Computed values

(111) gamma-Ni2SiO4 surface, outermost layer a half layer of Ni, subsurface 4 O, from the bulk band edges by HSE06 hybrid DFT -> electron affinity 0.25 eV
(110) CaCl2 surface in P42/mnm, No. 136, outermost layer Cl, subsurface Ca2Cl2, from the bulk band edges by r2SCAN+rVV10 -> electron affinity 2.38 eV
(010) Ho2Cu(SO4)2(TeO3)2 surface in P-1, No. 2, outermost layer O, subsurface O and Te, from the bulk band edges by HSE06 hybrid DFT (remark: 4f levels left out) -> electron affinity 4.02 eV
(001) Sb4(P2Se6)3 surface in P21/c, No. 14, outermost layer Se, subsurface Se, from the bulk band edges by r2SCAN+rVV10 -> electron affinity 4.16 eV
(110) Sr3Al2Bi4 surface in C2/c, No. 15, outermost layer a half layer of Sr, subsurface Bi, from the bulk band edges by HSE06 hybrid DFT -> electron affinity 2.39 eV
(101) BaLa2MnS5 surface in I4/mcm, No. 140, outermost layer a half layer of S, subsurface S and La, from the bulk band edges by HSE06 hybrid DFT -> electron affinity 3.69 eV
(10-10) Rb2PtC2 surface in P-3m1, No. 164, outermost layer Rb, subsurface PtC2, from the bulk band edges by r2SCAN meta-GGA (remark: The ionisation energy lies outside the usual range, so it may be wrong) -> electron affinity 0.52 eV
(111) Cu2ZnO4 surface in Fd-3m, No. 227, outermost layer a half layer of Cu, subsurface O, from the bulk band edges by r2SCAN meta-GGA -> electron affinity 5.99 eV
(121) DyFeO3 surface in Pnma, No. 62, outermost layer O, subsurface 2 O, O and O, from the bulk band edges by r2SCAN+U (remark: 4f levels left out) -> electron affinity 3.87 eV
(130) CaFe3O5 surface in Cmcm, No. 63, outermost layer CaO, subsurface 2 O, from the bulk band edges by HSE06 hybrid DFT -> electron affinity 2.14 eV
(100) half-Heusler ScNiBi surface in F-43m, No. 216, outermost layer a half layer of Ni, subsurface ScBi, from the bulk band edges by r2SCAN meta-GGA -> electron affinity 3.42 eV
LiZnN in F-43m, (110) surface, ending in LiZnN over LiZnN, from the bulk band edges by HSE06 hybrid DFT -> electron affinity 2.29 eV
(041) Sr2SnS5 surface in P21212, No. 18, outermost layer 2 S (out of SnS5), subsurface Sr4S3, 2 S, SnS3 (out of SnS5) and Sn, from the bulk band edges by HSE06 hybrid DFT -> electron affinity 4.06 eV
(21-30) wurtzite ZnTe surface, outermost layer ZnTe, subsurface ZnTe, from the bulk band edges by HSE06 hybrid DFT -> electron affinity 3.21 eV [measured: ZnTe (F-43m): electron affinity 3.53 eV]
C10H9AgF3N3O3S in P-1, (1-12) surface, ending in 2 F over H (out of 4 H), H, C (out of CONH), C (out of C4ON), CF, ON (out of CONS), half a plane of C4H6, CS (out of CONS), C, C3ON (out of C4ON), ONH (out of CONH), Ag, 3 H (out of 4 H) and 2 F, from the bulk band edges by r2SCAN+rVV10 -> electron affinity 2.87 eV
(101) Ca3AlSb3 surface in Pnma, No. 62, outermost layer a half layer of Ca2Sb2, subsurface Ca, from the bulk band edges by HSE06 hybrid DFT -> electron affinity 2.55 eV
(110) BaHo2PdO5 surface in P4/mbm, No. 127, outermost layer a half layer of Ba2O2, subsurface Ho, from the bulk band edges by HSE06 hybrid DFT (remark: 4f levels left out) -> electron affinity 0.13 eV
(101) ordered BeSn0.5Si0.5As2 surface in I-4, No. 82, outermost layer As, subsurface Be and As, from the bulk band edges by r2SCAN meta-GGA -> electron affinity 4.18 eV
(100) Ba2Gd(BO3)2Cl surface in P21/m, No. 11, outermost layer O, subsurface Ba, from the bulk band edges by HSE06 hybrid DFT -> electron affinity 0.88 eV
(001) BaTeO3 surface in P21/m, No. 11, outermost layer O, subsurface Te, from the bulk band edges by HSE06 hybrid DFT -> electron affinity 1.90 eV
(010) LaBiO4 surface in C2/c, No. 15, outermost layer 2 O, subsurface La, from the bulk band edges by HSE06 hybrid DFT -> electron affinity 5.74 eV
(001) ReO2F3 surface in P21/c, No. 14, outermost layer O, subsurface O and F, from the bulk band edges by HSE06 hybrid DFT -> electron affinity 4.91 eV
(001) Ba2Ca(BO3)2 surface in C2/m, No. 12, outermost layer Ba, subsurface 2 O, from the bulk band edges by HSE06 hybrid DFT -> electron affinity -0.80 eV
(01-1) Pd2CrO6 surface in P-1, No. 2, outermost layer 3 O, subsurface Pd2Cr, from the bulk band edges by HSE06 hybrid DFT -> electron affinity 7.23 eV
(11-1) ordered Sc0.25Ga0.75N surface in Cm, No. 8, outermost layer ScGaN2, subsurface Ga2N2, from the bulk band edges by r2SCAN meta-GGA -> electron affinity 1.67 eV
Sr2ZnSbN in P21/m, (001) surface, ending in Sr over Sb, from the bulk band edges by HSE06 hybrid DFT -> electron affinity 1.65 eV
(10-14) ilmenite-type ZnMnO3 surface, outermost layer O, subsurface 2 O, from the bulk band edges by HSE06 hybrid DFT -> electron affinity 4.84 eV
(001) ordered Mg0.75Zn0.25O surface in P4/mmm, No. 123, outermost layer MgO, subsurface MgO and MgO, from the bulk band edges by r2SCAN meta-GGA -> electron affinity 1.14 eV
tungstenite (WS2) in P63/mmc, No. 194, (0001) surface plane, outermost layer S, subsurface W, from the bulk band edges by r2SCAN+rVV10 -> electron affinity 4.16 eV [measured: WS2 (R3m): electron affinity 3.62 eV (film, 1 layer, inverse photoemission with UPS)]
(211) LaCu2O4 surface in I41/a, No. 88, outermost layer O, subsurface LaO, from the bulk band edges by HSE06 hybrid DFT -> electron affinity 4.34 eV
AgInTeSe in Cc, (110) surface, ending in Te over In, from the bulk band edges by HSE06 hybrid DFT -> electron affinity 4.73 eV
(210) ordered Mg0.25Hg0.75Te surface in P-43m, No. 215, outermost layer a half layer of Hg, subsurface a half layer of Te, Mg (out of MgHg) and 2 Te, from the bulk band edges by r2SCAN+rVV10 -> electron affinity 4.74 eV